Computed values

Formula  Symmetry  Case  Functional  Result  measured
CdZnTe2  I-42d  -  HSE  calculated smallest direct band-gap energy E_g,dir 1.81 eV; calculated fundamental gap including spin–orbit effects 1.52 eV  -
NiAs-type AuSn  -  -  r²SCAN  D_calc 11.39 g/cm^3; decomposition energy ΔE_d (compound minus competing phases) -33 meV per atom; cohesive energy (E_coh) 3.47 eV per atom; electronic DOS g(E_F) 0.32 per eV per atom  density = 11.74 g/cm³ (δ, NiAs type)
ZnNi3O4  P6_3/mmc  -  r2SCAN+U  V/N 9.4 Å^3/atom  -
CsLiFeCrV2O9  P21/m  double counting: following, kelvin: 600  PBEsol+DMFT at 600 K, paramagnetic  energy gap from paramagnetic DMFT 1.6 eV; max. long-lived local moment m_z (DMFT, PM phase) 4.67 μ_B; maximum instantaneous local moment along a single axis (DMFT) 4.71 μ_B  -
AlW3Mo2O12  Cmmm  -  r2SCAN+U  V/N 11.2 Å^3/atom  -
Nb2Mo2Mn8InAlSn2 (101) surface  P4/mmm  -  r²SCAN  surface energy per unit area 1.50 J/m²  -
ZnGaAlO4  P3m1  -  r²SCAN  magnetic moment per atom 0.00 μ_B/atom  -
Ag2InGe  Cmmm  -  r²SCAN  magnetic moment per atom 0.00 μ_B/atom  -
SrFe2Si2  I4/mmm  -  GGA-PBEsol  G-modulus 67 GPa; modulus of elasticity 157 GPa  -
FeAgAl2  P4/nmm  -  r²SCAN  highest magnetic moment on any atom 1.08 μ_B; μ_0M_s 0.00 T; magnitude of the spin polarization at the Fermi level 0.00 %; energy gain of the FM state over the most stable alternative spin configuration -16 meV per magnetic atom  -
Ti6IrCu  Pm-3  -  r²SCAN  magnetic moment per atom 0.00 μ_B/atom  -
CsCoO2  I-42d  -  r2SCAN+U  highest magnetic moment on any atom 2.72 μ_B; μ_0M_s 0.00 T; energy gain of the FM state over the most stable alternative spin configuration -295 meV per magnetic atom  CsCoO2 (Cmce): ordered moment = 2.628 μB (for Co, 300 K, neutron powder diffraction)